DFT results

Calculations on CaVB4 (P6/mmm) (on the lattice of CaNbB4) with r2SCAN meta-GGA yield an average nearest-neighbour interatomic distance of 2.064 angstrom and a mean bond length between the V site and its 12 nearest neighbours of 2.372 angstrom.
Calculations on CaYC$_4$ (Cmmm) with DFT (PBEsol) yield a θ$_D$^el of 461.2 K.
With AM05+U, we obtain for CdZn$_4$O$_5$ (I4/mmm) (remark: doubtful: the gap is so narrow that the bands may be crossed or inverted) a calculated electronic band gap of 0.04 eV.
With DFT (PBEsol), we obtain for ZrSe (P6$_3$/mmc) a room-temperature resistivity of 27.6 μΩ cm.
With PET-MAD-S 1.6 (machine-learned potential), we obtain for MgAg2TiSe4 (I-4) an average volume per atom of 26.0 Å³/atom.
Calculations on NaCdAs (P$\bar{6}$m2) with r2SCAN meta-GGA yield an enthalpy of formation of -0.38 eV per atom.
Calculations on Ag2ICl (P4/mmm) with r2SCAN meta-GGA yield a one-third of the trace of the high-frequency dielectric tensor of 5.417 and a direction-averaged n(0) of 2.328.
With HSE06 hybrid DFT, we obtain for kesterite-type Cu$_2$ZnSnSe$_4$ (-1% biaxial strain parallel to (001)) a calculated direct band gap of 0.783 eV. In experiments on unstrained Cu2ZnSnSe4 (tetragonal (kesterite or stannite), I-4), the band gap is 0.95 eV (300 K, spectroscopic ellipsometry).